Hf5ZrCN5 (Cm) / DFT-r2SCAN / formation enthalpy: -1.89 eV per atom
HfZrS2Se2 (Cm), ultrathin sheet, 1 layer / HSE06@PBE / computed smallest direct gap: 1.664 eV
xenotime YPO4 / DFT-r2SCAN / atomic volume: 11.9 A^3/atom [experiment: volume 11.87 Å³/atom (diffraction)]
Co3NiSi8 (Cmmm), Ni_Si^0 defect (next to 2 Co and 2 Ni), 24-atom cell, from the pure elements / SevenNet-l3i5 (machine-learned potential) / formation energy E_f: 0.58 eV
IrPt2Cu3 (P3m1) / DFT (LDA) / mean density of states in a window of roughly ±0.4 eV centred on E_F: 0.826 states/eV per atom / maximum local spin moment: 0.000 Bohr magnetons
Hf2NbTi2C5 (R3m), B_C defect (site 2 of 5), 6.67% B / DFT-PBE / mean density of states in a window of roughly ±0.4 eV centred on E_F: 0.242 states/eV per atom
InAlAsSb (Pm) / DFT (LDA) / computed electronic band gap: 0.00 eV
PtAu (10-10) (R-3m), 6.6 Å film / DFT-PBEsol (remark: doubtful: it includes the strain energy of another functional's geometry) / surface energy: 1.62 J/m²
CdZnTe2 (P3m1), Va_Te^0 defect (next to 1 Cd and 3 Zn), 36-atom cell, from the pure elements / DFT-PBE / formation energy E_f: 2.58 eV
SrCu2Sb2 (P4/nmm) / PET-OMAD-S (machine-learned potential) / atomic volume: 21.7 A^3/atom
In3GaAlP4As (Cm) / DFT-r2SCAN / D_calc: 4.448 g/cm³ / average nearest-neighbour interatomic distance: 2.433 Å / lattice constant a: 13.53 Å / b: 4.066 Å / c lattice constant: 9.976 Å / ∠(a, c) of the conventional cell: 119.5 degrees
In2Ga2S3Se (P3m1), Va_In^0 defect (next to 1 Ga and 3 Se), 32-atom cell / vdW-DF-cx (remark: doubtful: the moment doesn't fit the electron count, so bands are partly filled on this k-mesh) / net magnetic moment of the simulation cell (spin only): 0.682 Bohr magnetons / maximum local spin moment: 0.201 Bohr magnetons